DFT results

lithium potassium molybdate in P2₁3, no. 198 by r²SCAN → magnetic moment 0.0 Bohr magnetons per atom
MgTi₂C in P6₃/mmc, no. 194 by r²SCAN → ρ 3.54 g cm⁻³, formation energy ΔE_cp relative to the most competing phases 26 meV per atom, cohesive energy 5.21 eV atom⁻¹, density of states at the Fermi level 0.63 per eV per atom
paramelaconite (Cu₄O₃) by PBE → heat of formation -0.5 eV atom⁻¹
GdPdAs in P6₃mc, no. 186 by r²SCAN → volume 20 Å³/atom
CeMgNi₄ in F-43m, no. 216 by r²SCAN → magnetic moment 0.0 Bohr magnetons per atom
MnTaO₂F₄ in P1, no. 1 by r2SCAN+U → magnetic moment 0.0 Bohr magnetons per atom
CrReO5 in P4/n by r²SCAN → volume 12 Å³/atom
Tl₂SnS₃ in P2₁/m, no. 11 by HSE06 → calculated bandgap 1.3 eV [measured: Tl2SnS3 (monoclinic, C2/m): band gap 1.44 eV]
NdVO₂N in Pna2₁, no. 33 by r²SCAN → volume 12 Å³/atom
MnPS₄ in P2₁/m, no. 11 by r2SCAN+rVV10 → magnetic moment 0.7 Bohr magnetons per atom
ScMn₆Ge₆ in P6/mmm, no. 191 by r²SCAN → largest site-resolved magnetic moment 2.42 μB, magnetic polarization J 0.00 T, spin polarization ratio at the Fermi energy (absolute value) 0.0 %, FM stabilisation energy against the most favourable competing order -14.9 meV per magnetic atom [measured: ordered moment 1.94 μB (for Mn, 300 K, neutron powder diffraction)]
K₂TiF₅ in Pmmm, no. 47 by r2SCAN+U → calculated bandgap 2.0 eV
diiron phosphide in P-62m, no. 189 by PBE → magnetic moment 1.0 Bohr magnetons per atom [measured: saturation moment per atom 0.98 μB (hexagonal)]
BaCaCu₃O₅ in Cmmm, no. 65 by r²SCAN → calculated bandgap 0.5 eV
HfPtSi in P21/m by r²SCAN → magnetic moment 0.0 Bohr magnetons per atom
Ti₃S₂Br₆ in P-3m1, no. 164 by r2SCAN+rVV10 (remark: the magnetic order is undecided) → largest site-resolved magnetic moment 0.55 μB, magnetic polarization J 0.09 T, spin polarization ratio at the Fermi energy (absolute value) 100 %, FM stabilisation energy against the most favourable competing order 0.0 meV per magnetic atom